Computed values

wurtz-stannite CdGeLi2O4 / an optimally tuned hybrid (PBE-based) / tuned fraction of short-range exact exchange: 29.6 % / Wannier spread Ω of the orbital used for tuning: 1.02 Å²
Ge2Pd (Pnnm) / r2SCAN meta-GGA / density: 7.92 g/cm3 / E_compound − E_competing phases: 103 meV atom⁻¹ / cohesive energy of the solid: 4.13 eV per atom / D(EF): 0.34 per eV per atom
As4SiTe8 (F-43m) / r²SCAN+rVV10 / formation energy: 0.01 eV per atom
NSb3Ti5 (P63/mcm) / r2SCAN meta-GGA / G-modulus: 64 GPa / Young's modulus of elasticity: 164 GPa
CaNb2O6 (P21/c) / r2SCAN meta-GGA / formation energy: -3.12 eV per atom [experiment: CaNb2O6 (Pbcn): formation enthalpy = -3.068 eV/atom (powder, 298.15 K)]
O8Se2Sn (P-3) / r2SCAN meta-GGA / total magnetic moment per atom: 0.00 μ_B/atom
Ge3S2Te (P3m1), (11-20) slab / r²SCAN+rVV10 (remark: a learned potential puts a cut that couldn't be used 0.12 J/m² lower) / E_vac − E_CBM (semilocal DFT): 4.09 eV / ionization potential (semilocal DFT): 4.69 eV
B3O6Sb (C2) / a search for hops corrected in HSE06 (with a learned potential, which alone relaxed some or all structures) / lowest barrier to long-range interstitial Cu migration with the HSE06 hybrid functional: 0.284 eV
AlCdSbSe (R3m), (11-20) slab / r²SCAN+rVV10 / E_vac − E_CBM (semilocal DFT): 4.33 eV / ionization potential (semilocal DFT): 5.22 eV
Ca16BiMo15O48 (P1) / r²SCAN+U / formation energy: -2.60 eV per atom
CoSi4 (I4/mmm), (001) slab, no spin / r2SCAN meta-GGA / E_surf: 1.44 J/m^2
KCd(OCN)3 (Pnma) / r²SCAN+rVV10 / total magnetic moment per atom: 0.00 μ_B/atom